Task: estimate the PET-OMat-S (machine-learned potential) result for NiIn2SnO6 (space group P-6m2).
Answer: shear modulus (Hill average) 20.98 GPa, Young's modulus (Hill average) 60.15 GPa, elastic constant C11 181.1 GPa, elastic constant C12 176.0 GPa, elastic constant C13 107.4 GPa and elastic constant C33 213.8 GPa

Task: estimate the PET-OMat-S (machine-learned potential) result for NaCsNbSe2 (space group P3m1).
Answer: shear modulus (Hill average) 8.67 GPa, Young's modulus (Hill average) 23.19 GPa, elastic constant C11 42.28 GPa, elastic constant C12 18.36 GPa, elastic constant C13 12.47 GPa and elastic constant C33 43.67 GPa

Q: What does PBE+D3 give for Cd2STe (space group P3m1)?
A: The shear modulus (Hill average) is 11.55 GPa, the Young's modulus (Hill average) is 32.00 GPa, the elastic constant C11 is 63.75 GPa, the elastic constant C12 is 40.25 GPa, the elastic constant C13 is 34.05 GPa and the elastic constant C33 is 77.12 GPa.

Task: estimate the MACE-MPA-0 (machine-learned potential) result for VFe₅Sn₂Ge₂ (space group Cm).
Answer: shear modulus (Hill average) 43.68 GPa and Young's modulus (Hill average) 112.6 GPa

Q: What does PBEsol give for inverse perovskite Ba₃PbO (space group Pm3̄m)?
A: The shear modulus (Hill average) is 27.09 GPa, the Young's modulus (Hill average) is 66.17 GPa, the elastic constant C11 is 74.63 GPa, the elastic constant C12 is 22.00 GPa, the elastic constant C44 is 27.62 GPa and the Poisson's ratio (Hill average) is 0.221.

Task: estimate the PET-OMat-S (machine-learned potential) result for TiSiC₂ (space group P6₃mc).
Answer: shear modulus (Hill average) 75.00 GPa, Young's modulus (Hill average) 196.6 GPa, elastic constant C11 317.1 GPa, elastic constant C12 108.7 GPa, elastic constant C13 90.87 GPa and elastic constant C33 342.6 GPa

Task: estimate the SevenNet-l3i5 (machine-learned potential) result for Gd₂MnFeSi₂ (space group P4̄m2).
Answer: shear modulus (Hill average) 41.65 GPa, Young's modulus (Hill average) 109.5 GPa, elastic constant C11 164.0 GPa, elastic constant C12 75.33 GPa, elastic constant C13 80.33 GPa and elastic constant C33 105.9 GPa

Q: What does PET-MAD-S 1.6 (machine-learned potential) give for CsCl-type AlPd?
A: The shear modulus (Hill average) is 55.16 GPa, the Young's modulus (Hill average) is 147.3 GPa, the elastic constant C11 is 181.2 GPa, the elastic constant C12 is 132.5 GPa, the elastic constant C44 is 94.47 GPa and the Poisson's ratio (Hill average) is 0.335.

Q: What does GFN1-xTB (tight binding) give for SnSi5 (space group Imm2)?
A: The shear modulus (Hill average) is 39.18 GPa and the Young's modulus (Hill average) is 101.8 GPa.

Q: What does PET-OMat-S (machine-learned potential) give for ZrIr₄Hg (space group F4̄3m)?
A: The shear modulus (Hill average) is 64.90 GPa, the Young's modulus (Hill average) is 177.4 GPa, the elastic constant C11 is 284.4 GPa, the elastic constant C12 is 191.7 GPa and the elastic constant C44 is 81.32 GPa.

Q: What does SevenNet-0 (machine-learned potential) give for GeZr2O6 (space group C222)?
A: The shear modulus (Hill average) is 15.80 GPa, the Young's modulus (Hill average) is 44.35 GPa, the Poisson's ratio (Hill average) is 0.404, the longitudinal speed of sound in a polycrystal is 5.913 km/s, the transverse speed of sound in a polycrystal is 2.376 km/s and the elastic Debye temperature is 281.1 K.

Task: estimate the SevenNet-l3i5 (machine-learned potential) result for In2Ga3AlSb6 (space group Cm).
Answer: shear modulus (Hill average) 15.80 GPa, Young's modulus (Hill average) 40.91 GPa, Poisson's ratio (Hill average) 0.294, Vickers hardness (empirical estimate) 2.386 GPa, longitudinal speed of sound in a polycrystal 3.247 km/s and transverse speed of sound in a polycrystal 1.752 km/s

Task: estimate the MACE-MPA-0 (machine-learned potential) result for AgCo₃ (space group Pm3̄m).
Answer: shear modulus (Hill average) 73.41 GPa, Young's modulus (Hill average) 192.2 GPa, elastic constant C11 222.4 GPa, elastic constant C12 139.9 GPa, elastic constant C44 108.0 GPa and Poisson's ratio (Hill average) 0.309

Q: What does MACE-MPA-0 (machine-learned potential) give for FeInO₃ (space group R32)?
A: The shear modulus (Hill average) is 66.50 GPa and the Young's modulus (Hill average) is 176.2 GPa.

Q: What does rigid-ion Morse (force field) give for MgZnO₂ (space group R3̄m)?
A: The shear modulus (Hill average) is 106.7 GPa, the Young's modulus (Hill average) is 267.1 GPa and the energy relative to the Pmm2 structure is -117.2 meV/atom.

Q: What does MACE-MPA-0 (machine-learned potential) give for diamond cubic Si (space group Fd-3m)?
A: The shear modulus (Hill average) is 49.18 GPa, the Young's modulus (Hill average) is 124.0 GPa, the energy relative to the lonsdaleite structure is 2.89 meV/atom, the Poisson's ratio (Hill average) is 0.261, the Vickers hardness (empirical estimate) is 7.426 GPa and the longitudinal speed of sound in a polycrystal is 8.158 km/s.
Measurements on it find a shear modulus of 66.2 GPa, a Young's modulus of 160 GPa (300 K, nominal value), a Poisson's ratio of 0.279, a Vickers hardness of 12 GPa and a longitudinal speed of sound of 8.95 km/s (298 K, isotropic average from elastic moduli).

Q: What does rVV10 give for Pb₂TiSnO₆ (space group P4mm)?
A: The shear modulus (Hill average) is 35.97 GPa, the Young's modulus (Hill average) is 92.96 GPa, the elastic constant C11 is 190.8 GPa, the elastic constant C12 is 101.2 GPa and the elastic constant C13 is 67.42 GPa.

Q: What does PET-OMat-S (machine-learned potential) give for Mg2PbSbBr3 (space group P4/mmm)?
A: The shear modulus (Hill average) is 18.45 GPa, the Young's modulus (Hill average) is 46.18 GPa, the elastic constant C11 is 84.90 GPa, the elastic constant C12 is 19.10 GPa, the elastic constant C13 is 9.91 GPa and the elastic constant C33 is 46.02 GPa.

Task: estimate the SevenNet-l3i5 (machine-learned potential) result for FeInGaO₄ (space group R3m) (remark: not the ground state).
Answer: shear modulus (Hill average) 38.27 GPa, Young's modulus (Hill average) 104.7 GPa, elastic constant C11 179.2 GPa, elastic constant C12 106.7 GPa, elastic constant C13 102.0 GPa and elastic constant C33 217.8 GPa

Task: estimate the MACE-MPA-0 (machine-learned potential) result for cubic perovskite KPbCl₃.
Answer: shear modulus (Hill average) 8.24 GPa, Young's modulus (Hill average) 21.81 GPa, elastic constant C11 44.47 GPa, elastic constant C12 8.65 GPa, elastic constant C44 4.61 GPa and Poisson's ratio (Hill average) 0.324

Task: estimate the MACE-MPA-0 (machine-learned potential) result for B2 CoAl (on the lattice of CoFe).
Answer: shear modulus (Hill average) 113.2 GPa, Young's modulus (Hill average) 281.2 GPa, elastic constant C11 296.8 GPa, elastic constant C12 124.5 GPa, elastic constant C44 135.8 GPa and Poisson's ratio (Hill average) 0.242
In the lab, unstrained CoAl (B2, Pm-3m) shows a Young's modulus of 294 GPa.

Q: What does vdW-DF give for VSnS₄ (space group P3̄m1)?
A: The shear modulus (Hill average) is 14.73 GPa, the Young's modulus (Hill average) is 37.42 GPa, the elastic constant C11 is 96.36 GPa, the elastic constant C12 is 30.52 GPa, the elastic constant C13 is 11.12 GPa and the elastic constant C33 is 20.26 GPa.

Task: estimate the PET-OMat-S (machine-learned potential) result for IrCo₄Ni₂ (space group Cm).
Answer: shear modulus (Hill average) 99.41 GPa, Young's modulus (Hill average) 252.3 GPa, Poisson's ratio (Hill average) 0.269, longitudinal speed of sound in a polycrystal 5.278 km/s, transverse speed of sound in a polycrystal 2.968 km/s and elastic Debye temperature 436.0 K

Task: estimate the MACE-MPA-0 (machine-learned potential) result for MoCoNi (space group I4mm).
Answer: shear modulus (Hill average) 68.18 GPa, Young's modulus (Hill average) 182.1 GPa, elastic constant C11 314.4 GPa, elastic constant C12 101.2 GPa, elastic constant C13 153.9 GPa and elastic constant C33 218.3 GPa